Computed values

| formula | symmetry | lab value | theory | remark | total magnetic moment per atom [Bohr magnetons per atom] |
|---|---|---|---|---|---|
| Ag8Al7BO16 | P-3m1 | - | HSE | - | 0.00 |
| Pr3Si2S8Br | C2/c | - | r2SCAN+rVV10 | 4f moments left out | 0.00 |
| Ca6MnO7(OH) | I4mm | - | r²SCAN | the magnetic order is undecided | 0.25 |
| ordered Sb2Te1.5Se1.5 | Cm | - | rev-vdW-DF2 | - | 0.00 |
| CaMgF4 | P21/c | - | r²SCAN | - | 0.00 |
| NaPd2Si2 | I4/mmm | - | r²SCAN | - | 0.00 |
| Ni31In | I4/mmm | - | r²SCAN | - | 0.69 |
| BiCuS | Pnma | - | r2SCAN+rVV10 | - | 0.00 |
| M-type gadolinium tantalate | C2/c | saturation moment per atom = 1.147 μB (powder, saturating magnetisation at 2 K and 9 T) | HSE | the magnetic order is undecided | 0.00 |
| Cu6TaO8 | I422 | - | r²SCAN | - | 0.00 |
| BaAg2Hg2O4 | P4/nbm | - | r²SCAN | - | 0.00 |
| HgGa2Se2 | R-3m | - | r2SCAN+D4 | - | 0.00 |
| Zr6In2N | Fm-3m | - | r²SCAN | the magnetic order is undecided | 0.11 |
| PdCu2 | I4/mmm | - | r²SCAN | - | 0.00 |
| La2MgAl7 | P-4m2 | - | r²SCAN | - | 0.00 |
| ScIn2S4 | C2/m | - | r2SCAN+rVV10 | - | 0.00 |
| Ga3O3N | Ima2 | - | r²SCAN | - | 0.00 |
| Ca16Cr15SeO48 | P-1 | - | r2SCAN+U | the magnetic order is undecided | 0.10 |
| TiRe3 | Immm | - | r²SCAN | - | 0.00 |
| MnNi7 | P4/mmm | - | r²SCAN | - | 1.07 |
| LaPdSb | P63mc | - | r²SCAN | - | 0.00 |
| Hg2TeS | P3m1 | - | r2SCAN+rVV10 | - | 0.00 |
| InSI | Pmmn | - | r2SCAN+rVV10 | - | 0.00 |
| YRuO4 | Pc | - | r²SCAN | - | 0.00 |